Crystal; Symmetry; Case; Functional; Remark; Result; lab value
Cs3V2CrF12; Amm2; -; PBEsol; -; "unit-cell edge length a 3.897 Å; lattice parameter b 16.60 Å; lattice parameter c 9.569 Å; theoretical density 4.188 g cm⁻³; average nearest-neighbor distance 2.097 Å"; -
YNbO4 (yttrium niobate); #115; -; LDA; -; mean atomic volume 11.1 Å³ per atom; YNbO4 (C2/c): volume 12.22 Å³/atom (diffraction)
In2Ag3Sn2; #12; +0.75% shear deformation between [100] and [010]; r2SCAN; -; mean density of states in a window of roughly ±0.2 eV centred on EF 0.316 states/eV per atom; -
Co2PtSi6; #71; cell parameters taken from Co2NiSi6; r2SCAN; -; mean density of states in a window of roughly ±0.2 eV centred on EF 0.209 states/eV per atom; -
In6PN5; P31m; -; PBEsol; -; mean atomic volume 16.8 Å³ per atom; -
Hf2Ti2S4TeSe3; -; sheet, +0.75% uniaxial strain along a shortest lattice vector; r2SCAN; doubtful; electron affinity 5.41 eV; -
ordered Mg0.25Zn0.75O; #156; -; HSE06@PBE; -; calculated band-gap energy 2.99 eV; Mg0.25Zn0.75O (alloy, P63mc): band gap 3.83 eV (film, optical absorption)
Au; Fm-3m; -; PBE; -; mean atomic volume 17.9 Å³ per atom; volume 16.96 Å³/atom (diffraction)
ordered GeSTe0.5Se0.5; -; sheet, under an in-plane biaxial strain of +1.6%; revPBE; -; mean density of states in a window of roughly ±0.2 eV centred on EF 0.297 states/eV per atom; -
InGa2As3; #119; +0.8% isotropic strain within the (001) plane; RPBE; -; lowest optical phonon frequency at Γ (imaginary shown as negative) 58.19 1/cm; -
ordered Hf0.5Ti0.5O2; #119; -2.4% isotropic strain within the (001) plane; PBEsol; -; calculated lowest direct bandgap 2.683 eV; -
Cu5HgSbO6; #163; -; SevenNet-0 (machine-learned potential); -; "arithmetic mean of the Voigt and Reuss shear moduli 20.22 GPa; Young's modulus (Voigt–Reuss–Hill average) 57.58 GPa; c11 140.7 GPa; c12 116.5 GPa; c13 104.7 GPa; c33 210.4 GPa"; -
Zn7SeTe6; #166; -; PET-OMAD-S (machine-learned potential); -; mean atomic volume 22.0 Å³ per atom; -
Hf2Nb2TiC5; I4mm; at 6 GPa; SCAN; -; mean atomic volume 11.2 Å³ per atom; -
NaLaHf2O6; Amm2; at 2 GPa; PBE; -; "maximum distance from Na to its first-shell neighbors 2.518 Å; dilatation ΔV/V -1.351 %"; -
PbGeSi14; P-42m; -; GFN1-xTB (tight binding); -; lowest optical phonon frequency at Γ (imaginary shown as negative) 54.30 1/cm; -